| Crystal | Symmetry | Functional | Formation energy per atom [eV atom⁻¹] | observed |
|---|---|---|---|---|
| CsICl2 | P4/mmm | r2SCAN+rVV10 | -1.31 | CsICl2 (R-3m): formation enthalpy -1.324 eV/atom (powder, reaction calorimetry with aqueous silver nitrate) |
| nevskite (BiSe) | #164 | GGA-PBE | -0.32 | formation enthalpy -48.1 kJ/mol (298.15 K, direct synthesis calorimetry) |
| LaOBr | P4/nmm | r2SCAN+rVV10 | -3.33 | - |
| ordered La2BeSb2.5As1.5 | #25 | r2SCAN+rVV10 | -0.98 | - |
| LuAuTe2 | #156 | r²SCAN | -0.87 | - |
| Hf3SiC2 | #194 | r²SCAN | -0.95 | - |
| Cs2WO4 | #12 | r2SCAN+rVV10 | -2.40 | - |
| Y2Fe15Ga2 | #166 | r²SCAN | -0.02 | - |
| PaNiP | #109 | r²SCAN | -1.16 | - |
| NaAcRe2O6 | #31 | r²SCAN | -2.19 | - |
| SrCrO2 | #123 | r2SCAN+U+rVV10 | -2.55 | - |
| KBaBi2O6 | #225 | r²SCAN | -1.66 | - |
| K3ZnPH2 | #8 | r2SCANh | -0.36 | - |
| Ca3Ga2P4 | #15 | r²SCAN | -1.05 | - |
| PbZrO4 | #13 | r²SCAN | -2.32 | - |
| ordered K0.25Li0.75Br | #186 | r²SCAN | -1.75 | - |
| TaSe2 | C2/m | GGA-PBE | -0.77 | - |
| Li5V3O8 | #166 | r²SCAN | -2.52 | - |
| Rb3LaF6 | #163 | r²SCAN | -3.48 | - |
| TbAcFe2O6 | #26 | r2SCAN+U | -2.84 | - |
| KMgBi | #129 | HSEsol | -0.60 | - |
| antifluorite Be2C | - | r²SCAN | -0.29 | formation enthalpy -117.2 kJ/mol (298 K) |
| LaOsTcO6 | #163 | r²SCAN | -2.08 | - |
| Y4AsP2 | #15 | r²SCAN | -1.57 | - |
| ZnAl2Se4 | Pm | r²SCAN | -0.94 | - |
| coesite-type BeF2 | C2/c | HSE | -3.40 | BeF2 (phase not stated): formation enthalpy -1026.8 kJ/mol (298 K) |
| Zr2Ta3OsSi2 | #123 | GGA-PBE | -0.52 | - |
| LiSrP | Pnma | r2SCAN+rVV10 | -1.16 | - |
| Ca2Hf3Zr2O12 | #2 | GGA-PBE | -3.36 | - |
| CaCu(CO3)2 | P21/c | r²SCAN | -1.78 | - |
| K2Cu3CoO6 | #166 | r²SCAN | -1.13 | - |
| Na2LiFeF6 | Fm-3m | HSE | -2.82 | - |